Calculated properties

We ran GGA-PBEsol on ScTiCu2 in Pmm2 and found that its average volume per atom is 15.1 Å3/atom.
In experiments on ZnTe (P63mc), the volume is 27.59 Å³/atom (diffraction). We ran r²SCAN on wurtzite ZnTe in P63mc, #186 and found that its average volume per atom is 28.4 Å3/atom.
In experiments on unstrained AgAlSe2 (I-42d), the volume is 23.83 Å³/atom (diffraction). When chalcopyrite AgAlSe2 (under biaxial strain of -1.5% in the (100) plane) is calculated with PET-OMAD-S+D3(BJ) (machine-learned potential), the average volume per atom is 23.1 Å3/atom.
As measured, BaTiO3 (Amm2) has a volume of 12.87 Å³/atom (diffraction). When BaTiO3 in Amm2 is calculated with MACE-MPA-0 (machine-learned potential), the average volume per atom is 13.5 Å3/atom.
When tetragonal HfSe2 in P42/nmc, #137 (1.5 GPa) is calculated with revPBE, the average volume per atom is 23.9 Å3/atom.
When tetragonal ordered Hf0.5Zr0.25Ti0.25S2 in P-42m, #111 (10 GPa) is calculated with DFT-LDA, the average volume per atom is 17.5 Å3/atom.
When lacunar spinel V4AlS8 in F-43m, #216 is calculated with GGA-PBE, the average volume per atom is 17.6 Å3/atom.
In experiments on NaBr (Fm-3m), the volume is 26.64 Å³/atom (diffraction). When NaCl-type NaBr is calculated with r2SCAN+rVV10, the average volume per atom is 25.2 Å3/atom.
When trigonal Mg6S5Se in P3m1, #156 is calculated with SevenNet-0 (machine-learned potential), the average volume per atom is 23.7 Å3/atom.
Experimentally, HfB2 (P6/mmm) has a volume of 9.90 Å³/atom (diffraction). When AlB2-type HfB2 in P6/mmm, #191 is calculated with GGA-PBEsol, the average volume per atom is 9.7 Å3/atom.
We ran GGA-PBEsol on Cu2Sc2S3Se in C2 (-2% uniaxial strain along [100]) and found that its average volume per atom is 20.9 Å3/atom.
When trigonal CdCuSSe in P3m1, #156 (4 GPa) is calculated with PET-OMAD-S (machine-learned potential), the average volume per atom is 20.4 Å3/atom.